Formula & Space group & Case & Method & Remark & Result & measured \\
\hline
antiperovskite Sr$_{3}$NBi & - & - & DFT (PBEsol) & - & atomic volume 28 Å³/atom & - \\
GaN & - & - & DFT (PBEsol) & - & atomic volume 11 Å³/atom & volume = 11.52 Å³/atom (diffraction) \\
hcp Lu & - & - & r2SCAN meta-GGA & - & average DOS within approximately ±0.2 eV of the Fermi level 1.647 states/eV per atom; ⟨v$_{F}$⟩ 3.089 10⁵ m/s; Drude plasma energy ħω_p averaged over directions 4.101 eV; ω$_{p}$ (basal plane) 3.423 eV; ω$_{p}$ ∥ c 5.199 eV; ρ × λ (directional average) 10.13 10⁻¹⁶ Ω m² & - \\
B32 LiAl & - & uniaxial strain ε = -3% along [111] & PET-OMat-S (machine-learned potential) & - & E$_{strain}$ 5.693 meV/atom; uniaxial tensile stress (negative in compression) -4.003 GPa & - \\
hexagonal VMo$_{3}$N$_{4}$ & P$\bar{6}$m2, no. 187 & - & r2SCAN meta-GGA & - & enthalpy of formation -0.7 eV/atom & - \\
tetragonal HfZrN$_{2}$ & P4/nmm, no. 129 & - & SevenNet-0 (machine-learned potential) & - & second-order elastic constant C$_{44}$ 76.01 GPa; Poisson's ratio (Voigt–Reuss–Hill average) 0.346; v$_{L}$ (polycrystal) 6.173 km s⁻¹; transverse acoustic velocity v$_{T}$ in polycrystalline form 2.996 km s⁻¹; elastic-constant Debye temperature T$_{D}$ 437.8 K & - \\
inverse perovskite LiBaF$_{3}$ & - & uniaxial strain ε = +2% along [001] & DFT-LDA & - & E$_{strain}$ 2.124 meV/atom; uniaxial tensile stress (negative in compression) 2.752 GPa & - \\
zinc-blende BAs & - & at a pressure of 7.5 GPa & GFN1-xTB (tight binding) & - & conduction-band effective mass 0.34 m_e & - \\
fluorite-type CoSi$_{2}$ & - & uniaxial strain ε = -2% along [001] & r2SCAN meta-GGA & - & average DOS within approximately ±0.2 eV of the Fermi level 0.320 states/eV per atom; ⟨v$_{F}$⟩ 7.838 10⁵ m/s; Drude plasma energy ħω_p averaged over directions 6.572 eV; ω$_{p}$ (basal plane) 6.634 eV; ω$_{p}$ ∥ c 6.446 eV; ρ × λ (directional average) 9.285 10⁻¹⁶ Ω m² & unstrained CoSi2 (Fm-3m): plasma energy = 5.8 eV (optical) \\
tetragonal BaO$_{2}$ & - & at a pressure of 10 GPa & DFT (PBEsol) & - & atomic volume 15 Å³/atom & BaO2 (I4/mmm) at ambient pressure: volume = 16.33 Å³/atom (diffraction) \\
GaSb & - & - & DFT (PBE) & - & atomic volume 30 Å³/atom & - \\
rhombohedral Al$_{2}$PAs & R$\bar{3}$m, no. 166 & - & PET-OMat-S (machine-learned potential) & - & lowest ω$_{opt}$(Γ) (< 0 if imaginary) 100.7 cm⁻¹ & - \\
β-Sn & I4$_{1}$/amd, no. 141 & (001) biaxial strain, ε = +2% & PET-MAD-S 1.6 (machine-learned potential) & - & E$_{strain}$ 6.526 meV/atom; average in-plane stress (tensile positive) 1.820 GPa & - \\
YScGaN3 & P3m1 & -2.25% biaxial strain in the (0001) plane, other dimensions held & mBJ & - & hole effective mass (harmonic mean over directions) 0.764 m_e & - \\
InGaN2 & R3m & +2.4% uniaxial strain along [0001] & PET-OMat-S (machine-learned potential) & - & atomic volume 14 Å³/atom & - \\
trigonal Al$_{3}$PSb$_{2}$ & P3m1, no. 156 & - & vdW-DF-C09 & - & atomic volume 27 Å³/atom & - \\
trigonal Ta$_{2}$NbCN$_{2}$ & P3m1, no. 156 & - & DFT (PBEsol) & - & lowest ω$_{opt}$(Γ) (< 0 if imaginary) 118.7 cm⁻¹; phonon contribution to the basal-plane electrical resistivity at 300 K 13.37 μΩ-cm; phonon-limited electrical resistivity ρ$_{c}$ at 300 K 109.0 μΩ-cm; dimensionless electron–phonon coupling λ$_{el}$-ph 0.268; electron mean free path at 300 K 7.429 nm & - \\
trigonal InAlPSb & P3m1, no. 156 & - & DFT (PBEsol) & doubtful: the gap is so narrow that the bands may be crossed or inverted & calculated energy band gap 0.0 eV & - \\
Cu & - & (001) biaxial strain, ε = -2.4% & vdW-DF-cx & - & average DOS within approximately ±0.2 eV of the Fermi level 0.285 states/eV per atom; ⟨v$_{F}$⟩ 11.37 10⁵ m/s; Drude plasma energy ħω_p averaged over directions 9.306 eV; ω$_{p}$ (basal plane) 9.284 eV; ω$_{p}$ ∥ c 9.350 eV; ρ × λ (directional average) 6.480 10⁻¹⁶ Ω m² & unstrained Cu (Fm-3m): plasma energy = 8.88 eV (Drude fit to measured dielectric function), plasma energy = 9.3 eV (optical constants), plasma energy = 9.3 eV (bulk, Drude parameter) \\
alpha′-Ag3In & Pm-3m & -1% biaxial strain in the (001) plane & DFT (PBEsol) & doubtful & average DOS within approximately ±0.2 eV of the Fermi level 0.293 states/eV per atom & - \\
monoclinic WNbMo$_{2}$ & P2/m, no. 10 & lattice parameters set to TaNbMo$_{2}$ values & DFT (PBEsol) & - & dimensionless electron–phonon coupling λ$_{el}$-ph 0.240; electron mean free path at 300 K 19.72 nm & - \\
WMoCAl & P3m1 & on the lattice of WMoCSi & DFT (PBEsol) & - & basal-plane ρλ 9.679 10⁻¹⁶ Ω m²; ρ$_{0λ}$ along c 20.35 10⁻¹⁶ Ω m² & - \\
rosiaite-type SrSb$_{2}$O$_{6}$ & - & - & PET-OMat-S (machine-learned potential) & - & mean phonon thermal conductivity κ$_{ph}$ at a temperature of 300 K 8.190 W m⁻¹ K⁻¹; lattice thermal conductivity κ$_{⊥}$ (normal to c) at 300 K 10.41 W m⁻¹ K⁻¹; κ$_{ph}$ ∥ c at 300 K 3.742 W m⁻¹ K⁻¹; mean κ$_{lat}$ of the monoisotopic crystal at T = 300 K 8.238 W m⁻¹ K⁻¹ & - \\
wulfenite (PbMoO4) & I41/a & - & HSE06@PBE & - & calculated min. direct gap 3.971 eV & - \\